Calculated properties

* VTe2H (R3m), 2D sheet, 2-layer stack: HISS E_vac − E_VBM 5.37 eV
* ordered GaTe0.5S0.5, 2D sheet: HSE06 (remark: doubtful) E_vac − E_VBM 5.30 eV
* Cu2SiSSe2 (Cmc21), (100) surface, film 5.7 angstroms in thickness: MS-PBEl E_vac − E_VBM 4.97 eV
* Sn4TeS7, neutral Sn vacancy (next to 6 S) in a sheet, 36-atom cell: SCAN+rVV10 (remark: doubtful) E_vac − E_VBM 6.45 eV
* CdSn4Te5 (I4), (110) surface, film 7.0 angstroms in thickness: HSE06 E_vac − E_VBM 4.56 eV
* calcium tungstate (I41/a), (101) surface, film 4.7 angstroms in thickness: PBEsol E_vac − E_VBM 7.37 eV
* EuFCl (P4/nmm), (100) surface, 10.1 Å film: HSE06 E_vac − E_VBM 3.51 eV
* 3R-tungsten disulfide, 2D sheet, 3-layer stack: r2SCAN+D3(BJ) (remark: doubtful) E_vac − E_VBM 5.37 eV [experiment: WS2 (R3m): ionisation energy 5.74 eV (film, 1 layer)]
* MgPbSnS3 (P3m1), (11-20) surface, film 7.9 angstroms in thickness: PBEsol E_vac − E_VBM 4.72 eV
* ordered Ga0.5Al0.5Se0.5S0.5 (P3m1), 2D sheet, layer count 1: rVV10 (remark: doubtful) E_vac − E_VBM 5.62 eV
* YGaN2 (P3m1), (11-20) surface, film 3.5 angstroms in thickness: PBEsol E_vac − E_VBM 3.72 eV
* YInSe2 (R3m), (11-20) surface, film 4.0 angstroms in thickness: LDA E_vac − E_VBM 5.54 eV
* strontium dithionate (R3), 2D sheet, 2-layer stack: PBEsol E_vac − E_VBM 8.17 eV
* RbKCd2As2 (P-3m1), (11-20) surface, 4.5 Å film: HISS E_vac − E_VBM 3.37 eV
* CaSn2Te3 (P-3m1), (11-20) surface, film 8.9 angstroms in thickness: HSE06 E_vac − E_VBM 4.78 eV
* Tl2ZnF4 (I4/mmm), (001) surface, film 13.8 angstroms in thickness: r²SCAN E_vac − E_VBM 6.24 eV
* Zn2NBr (Pna21), (100) surface, film 6.2 angstroms in thickness: r²SCAN E_vac − E_VBM 5.88 eV
* BeAg2I4 (I-42m), (101) surface, film 5.6 angstroms in thickness: HISS E_vac − E_VBM 7.01 eV
* NaBC (P63/mmc), (11-20) surface, film 5.6 angstroms in thickness: r2SCAN+D3(BJ)-ATM E_vac − E_VBM 3.00 eV
* Hg3STe2 (Imm2), (100) surface, film 8.9 angstroms in thickness: HSE06 E_vac − E_VBM 5.61 eV
* LaCoN3 (P-1), (100) surface, film 8.1 angstroms in thickness: HISS+SOC E_vac − E_VBM 3.59 eV
* ordered Mg0.5Cd0.5O (Pmmn), (010) surface, film 9.0 angstroms in thickness: r2SCAN+rVV10 E_vac − E_VBM 5.19 eV
* Sr2HfTe4 (Pbam), (010) surface, 19.7 Å film: r²SCAN E_vac − E_VBM 4.55 eV
* BaCdS2 (Pnma), (001) surface, 13.8 Å film: HISS E_vac − E_VBM 6.84 eV
* zinc selenide (R3m), (11-20) surface, film 6.0 angstroms in thickness: HSE06 E_vac − E_VBM 6.45 eV [experiment: ZnSe (phase not stated): ionisation energy 6.82 eV (photothreshold)]
* K2NaIrH6 (Fm-3m), (110) surface, film 8.5 angstroms in thickness: r2SCAN+SOC E_vac − E_VBM 4.02 eV
* La2O3 (R-3c), (0001) surface, 5.1 Å film: HSE06 E_vac − E_VBM 4.12 eV
* ordered Ga0.5Al0.5P (R-3m), (11-20) surface, film 7.7 angstroms in thickness: HSE06 E_vac − E_VBM 5.60 eV
* Nd2Fe2O3Se2 (I4/mmm), (100) surface, film 3.9 angstroms in thickness: r²SCAN E_vac − E_VBM 4.63 eV
* Cs4CrTe4 (I-42m), (110) surface, film 21.2 angstroms in thickness: r²SCAN E_vac − E_VBM 3.74 eV
* NaO2Br (P21/c), (010) surface, film 17.0 angstroms in thickness: HSE06 E_vac − E_VBM 5.47 eV
* ordered Mg0.4Zn0.6S0.8Se0.2 (Imm2), (100) surface, film 7.8 angstroms in thickness: BLYP E_vac − E_VBM 5.77 eV